formula; space group; case; method; remark; result; experiment
Cd2ZnS3; P3m1; (11-20) surface, 8.1 Å film; DFT-PBE; -; ionisation energy 6.0 eV; -
monoclinic Ta3Nb3C4N2; C2; -; DFT-PBEsol; doubtful: it includes the strain energy of another functional's geometry; ΔE_mix vs. C2 TaNbN2 and C2 TaNbC2 -28.97 meV atom⁻¹; -
NaYSeS; Cm; -; DFT-PBEsol; -; average volume per atom 24 Å3/atom; -
cubic intermetallic TiCo2Hg; Fm-3m; -; DFT-r2SCAN; doubtful; density of states within about 0.2 eV of the Fermi energy 0.340 states/eV per atom; -
HfSi (hafnium silicide); -; (100) surface slab, film thickness ~14 Å; DFT-PBEsol; -; "length of lattice vector a 3.759 Å; unit cell dimension b 5.201 Å; mean NN distance 2.546 Å; z_max − z_min of the atomic positions 12.02 Å"; -
trigonal Si8GeC5Sn2; P3m1; -; DFT-r2SCAN; -; ΔHf 0.6 eV/atom; -
rhombohedral Bi2Te2Se; R-3m; -; PET-OMat-S+D3(BJ) (machine-learned potential); -; average volume per atom 32 Å3/atom; -
trigonal InY2AlN4 (indium yttrium aluminum nitride); P3m1; (11-20) surface, 3.6 Å thick film; RPBE; -; electron affinity 1.6 eV; -
orthorhombic ZrTiSi2 (zirconium titanium silicide); Pmn2_1; -; DFT-PBE; -; "length of lattice vector a 3.728 Å; unit cell dimension b 6.772 Å; c-axis lattice parameter 5.183 Å; ρ 4.956 g/cm³; mean NN distance 2.545 Å; minimum atomic pair distance r_min 2.444 Å"; -
W3MoGeSi7; Pm; neutral Si vacancy (site 2 of 7), 24-atom cell, from the pure elements; rev-vdW-DF2; doubtful: it includes the strain energy of another functional's geometry; E_f 2.5 eV; -
monoclinic Ge2STe(010) surface; Cm; 4.0 Å thick film; HSE06@PBE; -; ionisation energy 5.4 eV; -
rhombohedral Sb2S3; R-3m; -; PBE+D3(BJ); -; calculated direct gap Eg,dir 0.192 eV; Sb2S3 (Pnma): smallest direct gap 1.72 eV (single crystal, direct, optical absorption)
RuTe2; Pa-3; -; PET-OMAD-S (machine-learned potential); -; ΔHf -0.3 eV/atom; formation enthalpy -121.1 kJ/mol (powder, 298.15 K, Knudsen effusion mass spectrometry at 860-1030 K)
tetragonal HfGeO4(001) surface; I4_1/a; 8.0 Å thick film; DFT-PBEsol; -; electron affinity 4.0 eV; -
tetragonal KInTe2 (potassium indium telluride); I4/mcm; (101) surface, 8.5 Å thick film; HSE06@PBE; -; ionisation energy 5.2 eV; -
rutile-type MnF2; -; neutral Vac_F, 24-atom simulation cell; DFT-r2SCAN; -; "calculated largest gap near EF 1.061 eV; calculated energy of the lowest unoccupied state relative to the highest occupied state 0.707 eV"; undoped MnF2 (rutile, P42/mnm): band gap 9.0 eV
TiNb2Al9; C2/m; -; DFT-PBE; -; density of states within about 0.4 eV of the Fermi energy 0.271 states/eV per atom; -
monoclinic YScAlN3 (yttrium scandium aluminum nitride); C2/c; -; DFT-PBEsol; -; ΔHf -1.6 eV/atom; -
PbBr2; P42/mnm; (100) surface, 17.6 Å film; DFT-PBE; -; calculated electronic band gap 2.6 eV; bulk PbBr2 (Pnma): optical gap 3.97 eV (8 K, polarized reflectance)
monoclinic Cd2HfSnO6 (cadmium hafnium tin oxide); Cm; -; revPBE; -; average electron effective mass 0.26 m_0; -
Co2GeSi; P21; (001) surface, 4.5 Å film; DFT (LDA); -; E_surf 2.3 J m⁻²; -
orthorhombic TiVO4 (titanium vanadium oxide); Pmn2_1; (100) surface, 8.7 Å thick film; DFT-r2SCAN; -; work function 4.7 eV; -
orthorhombic SiGeO4; Pnc2; -; DFT-r2SCAN; -; average distance from Si to its 6 nearest neighbors 1.802 Å; -
hexagonal-diamond Ge; P63/mmc; (0001) surface, 6.7 Å film, hydrogen-capped; PET-OMAD-S (machine-learned potential); -; surface formation energy with respect to the bulk and H2 molecules 0.265 J m⁻²; -
Sn2SiGeSe6S2; -; free-standing 2D crystal; MACE-MPA-0 (machine-learned potential); -; ΔHf -0.3 eV/atom; -
orthorhombic Sn2S3Se; Imm2; Sb_S (site 2 of 3), 1 in every 12 substituted; DFT-PBE; doubtful: it includes the strain energy of another functional's geometry; substitution energy 1.6 eV; -
tetragonal LaCu2Si2 (lanthanum copper silicide); I4/mmm; Zn_Cu, 1 in every 10 substituted; DFT-PBE; -; "length of lattice vector a 4.164 Å; c-axis lattice parameter 10.00 Å; mean dopant–neighbour distance over the 4 closest atoms 2.502 Å; volumetric strain based on volume per atom 0.691 %"; -
orthorhombic PdSi; -; neutral Vac_Pd, in the palladium-rich limit, using a cell of 32 atoms; SevenNet-l3i5 (machine-learned potential); -; E_f 2.0 eV; -
tetragonal intermetallic MoNi4(110) surface; I4/m; 8.1 Å thick film; DFT-PBE; -; density of states within about 0.2 eV of the Fermi energy 1.328 states/eV per atom; -
cubic intermetallic TaWMo2(110) surface; Fm-3m; 6.8 Å thick film; EAM (force field); -; E_surf 2.3 J m⁻²; -
monoclinic TiGe2O6; C2; -; PET-OMAD-S+D3(BJ) (machine-learned potential); -; average volume per atom 14 Å3/atom; -
rocksalt PbSe; -; Cl_Se, 1 in every 16 substituted; DFT-PBEsol; -; substitution energy -0.3 eV; -